Calculated properties

According to r²SCAN, β-ReO<sub>2</sub> has a shear modulus of 167.9 GPa and a Young's modulus of 423 GPa. According to r²SCAN, YRh3In2 (P-3m1) has a formation energy of -0.7 eV/atom. At the r2SCAN+U level, CrPdKF<sub>6</sub> (F-43m) shows a largest atomic moment of 2.47 μB, a magnetisation of 0.43 T and a lead of parallel spins over the best other order of 23 meV per magnetic atom. At the r2SCANh level, ScLaSe<sub>3</sub> (Pnma) shows a formation energy of -2.2 eV/atom. According to r²SCAN, CdNa<sub>2</sub>O<sub>2</sub> (P2<sub>1</sub>/c) has a density of 4.42 g/cm³, an energy above competing phases of -1 meV/atom and a cohesive energy of 3.13 eV/atom. At the HSE06 level, ScI3 (R-3) shows a computed band gap of 3.0 eV. According to HSE06, on r2SCAN+rVV10's cells, LuNaS<sub>2</sub> (R-3m) has a change in the HSE06 band gap for 1% of stretch in the plane of 98 meV. According to r2SCANh, CsIBr (I4/mmm) has a computed least direct gap of 3.03 eV and a density of 3.75 g/cm³. According to r²SCAN, PdCdCs<sub>2</sub>Br<sub>6</sub> (Fm-3m) has a volume of 32 Å³/atom. According to r²SCAN, Na<sub>2</sub>SiSe<sub>3</sub> (Cmc2<sub>1</sub>) has a shear modulus of 9.5 GPa and a Young's modulus of 25 GPa. According to r²SCAN, InNi<sub>5</sub>BaP<sub>2</sub> (P4/mmm) has a formation energy of -0.6 eV/atom. At the r2SCAN+D4 level, P<sub>2</sub>H<sub>6</sub>SSe (R3m) shows a formation energy of -0.1 eV/atom. According to r²SCAN, half-Heusler BiNiSc has a formation energy of -0.7 eV/atom. At the r2SCAN+U+rVV10 level, NiHPO<sub>4</sub>·H<sub>2</sub>O (Cc) shows a formation energy of -1.6 eV/atom. At the r2SCAN+rVV10 level, Cr<sub>2</sub>RbAsTe<sub>2</sub> (P-6m2) shows a lead of parallel spins over the best other order of -91 meV per magnetic atom. According to HSE06, AgMn<sub>2</sub>LiAs<sub>2</sub> (P4/nmm) has a net magnetic moment of 0.0 μB/atom. According to r²SCAN, ScAgTe<sub>2</sub> (P-42<sub>1</sub>m) has a volume of 27 Å³/atom. At the r²SCAN level, FeRbO<sub>2</sub> (P4<sub>1</sub>2<sub>1</sub>2) shows a volume of 17 Å³/atom. In the lab, FeRbO2 (Pbca) shows a volume of 16.86 Å³/atom (298 K, diffraction). At the G0W0@r2SCAN, before the exciton level, cubic SnRb<sub>2</sub>Br<sub>6</sub> shows a computed band gap by G0W0, before the exciton of 3.51 eV. According to PBE, WY<sub>2</sub>O<sub>6</sub> (I-42m) has a formation energy of -3.0 eV/atom. Measurements on WY2O6 (P2/c) find a formation enthalpy of -2929 kJ/mol, or -3.373 eV/atom. According to r2SCAN+rVV10, MnSb<sub>2</sub> (I2<sub>1</sub>2<sub>1</sub>2<sub>1</sub>) has a formation energy of 0.0 eV/atom. At the r2SCAN+rVV10 level, alpha-ZrNBr shows a computed band gap of a free layer of 2.24 eV. According to PBE, CsInTe2 (C2/c) has a formation energy of -0.7 eV/atom. According to r²SCAN, TcGdB<sub>4</sub> (Cmmm) has a volume of 10 Å³/atom.